First-principles data

zinc-blende boron phosphide by DFT (r2SCAN) → V/N 11.6 Å^3/atom; vs experiment: volume 11.77 Å³/atom (diffraction)
PbCd₇S₈ (Amm2), neutral Cd monovacancy (site 2 of 4), simulation box of 32 atoms by DFT (r2SCAN) → mean radial displacement of the defect's first coordination shell (positive outward) -0.076 Å, largest displacement of a host atom 0.203 Å
MgSnSi₂O₆ (R3), freestanding sheet, number of layers: 1 by r²SCAN+rVV10 (remark: doubtful) → hole conductivity effective mass (directional harmonic mean) 7.229 m_0
Ru₃Pt₄NiAl₄ (Cm), Pb on the Pt site (next to 3 Al and 5 Ru), 1/12 substitution by optB88-vdW → DOS near E_F (about ±0.4 eV) 0.728 states/eV per atom